PBE+D3(BJ) gives trigonal Ga₂Al₂N₃As (space group P3m1) (under +3.6% shear between [0001] and [11̄00]) (remark: doubtful: the average over energy may be far from the value at the Fermi level itself, and can even change the other way) a density of states within about 0.2 eV of the Fermi energy of 0.115 states/eV per atom.
DFT-PBEsol gives cubic perovskite BaMoO₃ (at 6 GPa) a density of states within about 0.2 eV of the Fermi energy of 0.350 states/eV per atom.
LAK gives Fe3Sn (space group Fm-3m) a density of states within about 0.2 eV of the Fermi energy of 0.814 states/eV per atom, a mean Fermi velocity ⟨vF⟩ of 3.419 10⁵ m/s, a spin polarization around the Fermi energy of -64.89 % and a largest local spin magnetic moment μ_spin of 2.815 Bohr magnetons. Measurements on Fe3Sn (P63/mmc) find an ordered moment of 2.2 μB (for Fe, saturation magnetisation).
DFT-PBE gives tetragonal Hf₂CS₂ (space group I4/mmm) (remark: doubtful) a density of states within about 0.2 eV of the Fermi energy of 0.065 states/eV per atom.
DFT-r2SCAN predicts that tetragonal Sr₂AsH (space group P4/mmm) (remark: doubtful) has a density of states within about 0.2 eV of the Fermi energy of 0.022 states/eV per atom.
DFT-r2SCAN predicts that L10 ZnPd (space group P4/mmm) (fixed FePd cell) has a density of states within about 0.2 eV of the Fermi energy of 0.261 states/eV per atom and a mean Fermi velocity ⟨vF⟩ of 10.33 10⁵ m/s.
DFT (LDA) predicts that tetragonal Sr₂CdTeS₆ (space group I4/m) has a density of states within about 0.2 eV of the Fermi energy of 0.174 states/eV per atom.
vdW-DF-C09 predicts that orthorhombic Hf₃Zr₂CN₄ (space group Immm) has a density of states within about 0.2 eV of the Fermi energy of 0.290 states/eV per atom.
DFT-PBE predicts that NiAs-type NiBi (space group P6₃/mmc) has a density of states within about 0.2 eV of the Fermi energy of 0.675 states/eV per atom and a mean Fermi velocity ⟨vF⟩ of 5.839 10⁵ m/s.
DFT-PBEsol gives a sheet of HfVSe4 a density of states within about 0.2 eV of the Fermi energy of 0.466 states/eV per atom, a spin polarization around the Fermi energy of 71.76 % and a largest local spin magnetic moment μ_spin of 1.131 Bohr magnetons.
DFT-PBE predicts that cubic Ta₃TiC₄ (space group Pm3̄m) has a density of states within about 0.2 eV of the Fermi energy of 0.294 states/eV per atom.
revPBE gives tetragonal TiMoN (space group I4₁md) a density of states within about 0.2 eV of the Fermi energy of 0.817 states/eV per atom.
DFT-PBEsol predicts that Laves phase KBi₂ (remark: doubtful) has a density of states within about 0.2 eV of the Fermi energy of 0.613 states/eV per atom.
SCAN gives LaNi2Si (space group R-3m) (+3.38% shear strain between [0001] and [11-20]) a density of states within about 0.2 eV of the Fermi energy of 0.584 states/eV per atom and a mean Fermi velocity ⟨vF⟩ of 4.729 10⁵ m/s.
rSCAN predicts that rhombohedral TaNbCSi (space group R3m) has a density of states within about 0.2 eV of the Fermi energy of 0.649 states/eV per atom and a mean Fermi velocity ⟨vF⟩ of 5.175 10⁵ m/s.
DFT-PBEsol gives tetragonal Na₄MnN₂S (space group P4/mmm) a density of states within about 0.2 eV of the Fermi energy of 0.225 states/eV per atom.